formula & symmetry & system & method & remark & result & experimental value \\
\hline
CaTi2GeO6 & Fm-3m & - & DFT (PBEsol) & doubtful & m_h* (harmonic average over directions) 1.250 mₑ & - \\
GaCl3 & - & sheet & DFT (PBE) & doubtful & m_h* (harmonic average over directions) 2.182 mₑ & - \\
SnSi4Ge5 & Cm & +0.8% uniaxial deformation along [001] & GFN1-xTB (tight binding) & - & m_h* (harmonic average over directions) 0.161 mₑ; strain energy per atom 0.528 meV atom⁻¹; tension-positive uniaxial stress 0.887 GPa & - \\
Ca2BiNbO6 & I4/m & - & mBJ & - & m_h* (harmonic average over directions) 0.463 mₑ & - \\
SiGe3O8 & Immm & under biaxial strain of -2% in the (001) plane & GLLB-SC & - & m_h* (harmonic average over directions) 1.641 mₑ & - \\
ZrTiSn2S8 & - & two-dimensional crystal, biaxially strained in plane by +3% & DFT (PBEsol) & doubtful & m_h* (harmonic average over directions) 0.659 mₑ & - \\
HfGeZrTiO8 & I-4 & - & r2SCAN meta-GGA & - & m_h* (harmonic average over directions) 2.150 mₑ & - \\
baddeleyite-type hafnia & - & under biaxial strain of +0.75% in the (001) plane & DFT (PBEsol) & doubtful & m_h* (harmonic average over directions) 2.485 mₑ & - \\
monoclinic tungsten(VI) oxide & P2_1/c & -0.8% uniaxial deformation along [001] & DFT (PBE) & doubtful: the cells may differ in a second way, such as a distortion that only some of them made, so their differences needn't come from the stated change & m_h* (harmonic average over directions) 1.705 mₑ; strain energy per atom -0.159 meV atom⁻¹; tension-positive uniaxial stress -0.254 GPa & - \\
HgGaAlO4 & R3m & +1.5% shear strain between [11-20] and [0001] & DFT (PBEsol) & doubtful: the cells may differ in a second way, such as a distortion that only some of them made, so their differences needn't come from the stated change & m_h* (harmonic average over directions) 6.628 mₑ; strain energy per atom -0.239 meV atom⁻¹; σ_shear -0.095 GPa & - \\
3R-molybdenum disulphide & R3m & +0.8% uniaxial deformation along [11-20] & DFT-LDA & - & m_h* (harmonic average over directions) 0.621 mₑ; strain energy per atom 0.765 meV atom⁻¹; tension-positive uniaxial stress 1.797 GPa & unstrained MoS2 (2H, P63/mmc): hole mass 0.8 m_e (in the basal plane, 20 K, ARPES) \\
InGa4P5 & R3m & under an applied pressure of 1 GPa & SCAN & - & m_h* (harmonic average over directions) 0.282 mₑ & - \\
aluminium phosphate tridymite & P6_3mc & - & PBE+D3(BJ) & doubtful & m_h* (harmonic average over directions) 1.729 mₑ & - \\
In2GaAlO6 & R3 & - & r2SCAN+rVV10 & doubtful & m_h* (harmonic average over directions) 1.630 mₑ & - \\
Cd3Hg3S5Se & Cm & - & mBJ & - & m_h* (harmonic average over directions) 0.394 mₑ & - \\
WMoS4 & P-6m2 & - & r2SCAN meta-GGA & - & m_h* (harmonic average over directions) 0.649 mₑ & - \\
HfSiO4 & Pmc21 & - & r2SCAN meta-GGA & doubtful & m_h* (harmonic average over directions) 2.232 mₑ & - \\
Pb2BiVO6 & Amm2 & - & DFT (PBEsol) & - & m_h* (harmonic average over directions) 0.868 mₑ & - \\
Cd3MgZnSeTe4 & C222 & - & DFT (PBE) & - & m_h* (harmonic average over directions) 0.205 mₑ & - \\
Rb3BrI2 & P-3m1 & lattice fixed to that of K3BrI2 & WC & - & m_h* (harmonic average over directions) 1.054 mₑ & - \\
Sc4Ga3BN8 & Pm & under an applied pressure of 1.5 GPa & GLLB-SC & - & m_h* (harmonic average over directions) 1.250 mₑ & - \\
lithium disilicate & I4_1/a & - & DFT (PBEsol) & doubtful & m_h* (harmonic average over directions) 1.783 mₑ & - \\
Li2TaNbO6 & R-3 & under an applied pressure of 9 GPa & DFT (PBE) & doubtful & m_h* (harmonic average over directions) 1.614 mₑ & - \\
YScGaN3 & Imm2 & - & mBJ & - & m_h* (harmonic average over directions) 0.591 mₑ & - \\